rock-salt TiN(1 1 0) surface [Fm-3m], 10.5 Å thick
functional: LDA
work function φ: 3.19 eV
observed: TiN (Fm-3m): work function = 3.74 eV (approximate value)

B3 AlSb(1 1 0) surface, 13.1 Å thick
functional: PBEsol
ionisation energy: 4.87 eV
observed: ionisation energy = 5.22 eV ((110) face)

monoclinic Al₃Ga₂P₄As(0 1 0) surface [Cm], 7.8 Å thick
functional: PBEsol
E_vac − E_CBM: 4.36 eV

trigonal Zn₃SSe₂(11-20) surface [P3m1], 6.0 Å thick
functional: HSE06@PBE
E_vac − E_CBM: 3.49 eV